Calculated properties

At the DFT (PBEsol) level, tetragonal Sr2MnO2F2 [I4/mmm, tetragonal] (remark: not the ground state) shows a formation energy of -2.86 eV per atom. According to hybrid DFT (HSE06), rhombohedral NbPdS2 [R-3m, rhombohedral] has a formation energy of -0.87 eV per atom. At the DFT (r2SCAN) level, TiFe4Au [F-43m] (remark: doubtful) shows a magnetization M of 1.48 μ_B/atom. According to DFT (r2SCAN), CrRh3 [Pm-3m] has a ρ_calc of 11.03 g/cm³, an average nearest-neighbor distance of 2.678 Å, a lattice parameter a of 3.787 Å and a mean distance between the rhodium site and the 12 closest atoms of 2.678 Å. At the DFT (r2SCAN) level, tetragonal BSi2As [I-42d, tetragonal] (ε_biax = +1.5% in the (001) plane) shows a min. optical phonon freq. at Γ (imag. as negative) of 158.5 cm-1. According to DFT (PBEsol), monoclinic LiCu2VSe2S2 [P2, monoclinic] (remark: doubtful) has a static dielectric constant ε0 of 7.0. At the hybrid DFT (HSE06) level, orthorhombic KAuSe [Cmcm, orthorhombic] shows a theoretical smallest direct gap of 2.996 eV. According to DFT (PBEsol), tetragonal CoCuAl [P4/nmm, tetragonal] has an incompressibility of 165 GPa. In experiments on MgTiO3 (R-3), the volume is 10.26 Å³/atom (diffraction). At the hybrid DFT (HSE06) level, geikielite (MgTiO3) [R-3] shows an average volume per atom of 10.2 A^3/atom. According to hybrid DFT (HSE06), cubic Hf3ZrCN3 [Pm-3m, cubic] has an incompressibility of 275 GPa. At the HISS level, tetragonal CaAuZn2Si [I4mm, tetragonal] (-2.4% [100] uniaxial strain) shows a theoretical band gap of 0.00 eV. At the DFT (PBEsol) level, trigonal TiNb5Al2C4 [P3m1, trigonal] shows a room-temperature resistivity of 40.8 micro-ohm cm.